First-principles data

## HfNbN2 (P-6m2)
PBEsol results
volume per atom: 11 Å3/atom

## CuAu-ordered GaAs0.5Sb0.5 (No. 115), uniaxial strain ∥ [001]: +0.5%
PBE results
volume per atom: 27 Å3/atom

## Os3LuB2 (No. 191)
PBE results
volume per atom: 13 Å3/atom
observed: volume = 13.16 Å³/atom (diffraction)

## gamma-molybdenum monocarbide (No. 187), under 9 GPa pressure
LDA results
volume per atom: 10 Å3/atom

## NiAs-type chromium arsenide (No. 194)
PET-OMat-S (machine-learned potential) results
volume per atom: 16 Å3/atom
observed: CrAs (Pnma): volume = 15.57 Å³/atom (diffraction)

## CaF2 (calcium fluoride) (No. 225), uniaxial strain ∥ [110]: +1.5%
PBE+D3(BJ) results
volume per atom: 14 Å3/atom
observed: unstrained CaF2 (Fm-3m): volume = 13.59 Å³/atom (diffraction)

## TaPb2ScO6 (No. 38), uniaxial strain ∥ [001]: +1%
PBEsol results
volume per atom: 14 Å3/atom

## ordered Zr0.5Ti0.5VN2 (No. 10), (001) in-plane biaxial strain of -1.2%
PBE results
remark: doubtful
volume per atom: 10 Å3/atom